Computed values

Calculations on ZrHf₃CAs₃ (space group Amm2, no. 38) with r2SCAN (remark: doubtful: it includes the strain energy of another functional's geometry) yield a formation enthalpy of -1.06 eV/atom.
With HSE06, we obtain for a nanosheet of GeSe₂ (germanium diselenide) (constrained to the GeS₂ lattice) a calculated energy gap of 1.44 eV.
Calculations on MgZnNBr (space group R3m) (at 1.5 GPa) with LDA yield a hole effective mass (harmonic mean over directions) of 0.673 m0.
With PBEsol, we obtain for ordered Ge₀.₂₅Si₀.₇₅C (space group Amm2, no. 38) (constrained to the SnSi₃C₄ lattice) a mean nearest-neighbor separation of 1.946 Å and a ⟨dNN⟩ (Ge site, 4-fold coordination) of 2.007 Å.
With MACE-MPA-0 (machine-learned potential), we obtain for Ir₆NbGe₆ (space group P6/mmm, no. 191) (remark: without LO-TO splitting) a highest-frequency Γ mode without LO–TO splitting of 280 cm-1.
With PBEsol, we obtain for MnFe3N (space group P4/mmm) (remark: doubtful) a formation enthalpy of -0.11 eV/atom.
Calculations on CTiO₄ (space group F-43m, no. 216) with AM05 yield an average electron effective mass of 2.51 m0.
When ZrO2 (phase not stated) is measured, the transverse speed of sound is 3660 m/s (ceramic, sample density 5.70 g/cm3). With PBEsol, we obtain for cubic ZrO2 (space group Fm-3m) a polycrystalline shear wave velocity of 4.187 km s⁻¹ and an elastic Debye temperature θD of 630.0 K.
Calculations on Pt (platinum) (pressure: 3 GPa) with revPBE yield a density of electronic states g(E) within roughly 0.2 eV on either side of the Fermi level of 1.789 states/eV per atom and a Fermi-surface average of vF of 4.303 10⁵ m/s.
Calculations on ordered HfSi₀.₅Ge₀.₅O₄ (space group Imm2, no. 44) with r2SCAN yield a formation enthalpy of -3.01 eV/atom.
In experiments on Pd (Fm-3m), the C44 is 71.2 GPa (single crystal), the Poisson's ratio is 0.39 (polycrystal, 295 K), the longitudinal speed of sound is 4.68 km/s, the transverse speed of sound is 1932 m/s (polycrystal, 293 K) and the Debye temperature is 275 K (from elastic constants, elastic constants extrapolated to 0 K). Calculations on Pd (palladium) with PBE yield an elastic constant C44 of 67.24 GPa, an isotropic Poisson ratio (VRH) of 0.378, a vL (polycrystal) of 4.490 km s⁻¹, a polycrystalline shear wave velocity of 1.987 km s⁻¹ and an elastic Debye temperature θD of 268.8 K.
With MEAM (force field), we obtain for Fe₇Mn (space group Cmmm, no. 65) a lowest zone-center optical phonon frequency (negative if imaginary) of 49.04 cm-1.
With optB88-vdW, we obtain for WC-type tantalum monocarbide a density of electronic states g(E) within roughly 0.2 eV on either side of the Fermi level of 0.831 states/eV per atom and a Fermi-surface average of vF of 3.671 10⁵ m/s.
Calculations on Ni₂SO (space group P4/mmm, no. 123) with PBE (remark: doubtful; without LO-TO splitting) yield a highest-frequency Γ mode without LO–TO splitting of 384 cm-1.
Calculations on GaIn₂ (space group P-62m, no. 189) with PBE yield a mean atomic volume of 24.8 Å^3/atom.
Calculations on B2 cesium bromide (pressure: 1 GPa) with r2SCAN (remark: doubtful) yield a hole effective mass (harmonic mean over directions) of 1.115 m0.
Experimentally, ZnCl2 (P21/c) at ambient pressure has a volume of 25.33 Å³/atom (diffraction). With PET-MAD-S 1.6+D3(BJ) (machine-learned potential), we obtain for ZnCl2 (space group R-3m) (at 0.5 GPa) a mean atomic volume of 20.6 Å^3/atom.
Calculations on Ge4S2SeTe (space group Pm) (+1% biaxial strain in the (001) plane) with HSE06@PBE yield a calculated minimum vertical band gap of 1.213 eV.
With PBEsol, we obtain for PtIr₇ (space group Cmmm, no. 65) (+1.2% biaxial strain parallel to (010)) a density of electronic states g(E) within roughly 0.2 eV on either side of the Fermi level of 1.028 states/eV per atom, an energy relative to the unstrained structure of 7.785 meV per atom and a half-trace of the in-plane stress tensor (compression negative) of 7.183 GPa.
As measured, GaP (F-43m) has a density of 4.13 g/cm³ (theoretical density). With PBEsol, we obtain for GaP (gallium(III) phosphide) (space group R-3m, no. 166) a lattice constant a of 3.830 Å, a lattice constant c of 19.07 Å, a density of 4.141 g cm⁻³, a mean nearest-neighbor separation of 2.287 Å, a minimum first-shell distance around P of 2.205 Å and a first-shell P bond distance (max.) of 2.369 Å.
Experiment gives Co (phase not stated) an ordered moment of 1.71 μB (for Co, net of 3d and 4s parts, neutron diffraction). With PBEsol, we obtain for dhcp Co (space group P63/mmc) a density of electronic states g(E) within roughly 0.2 eV on either side of the Fermi level of 0.910 states/eV per atom, a Fermi-surface average of vF of 3.275 10⁵ m/s, a spin polarization near EF of -64.82 % and a maximum site-projected spin moment of 1.594 Bohr magnetons.
Calculations on ordered Hf₀.₅Ti₀.₅O₂ (space group P-4m2, no. 115) with PBE yield a calculated minimum vertical band gap of 2.449 eV.
With PBE, we obtain for AuNaH₂O₂ (space group Pm, no. 6) (pressure: 8 GPa) a mean atomic volume of 10.0 Å^3/atom.
With SevenNet-0+D3(BJ) (machine-learned potential), we obtain for Ga₂InBiO₆ (space group P-3m1, no. 164) a VRH shear modulus G of 53.94 GPa, a Hill-averaged Young's modulus of 145.4 GPa, an elastic constant C11 of 206.8 GPa, an elastic constant C12 of 124.3 GPa, an elastic constant C13 of 135.5 GPa and an elastic constant C33 of 238.5 GPa.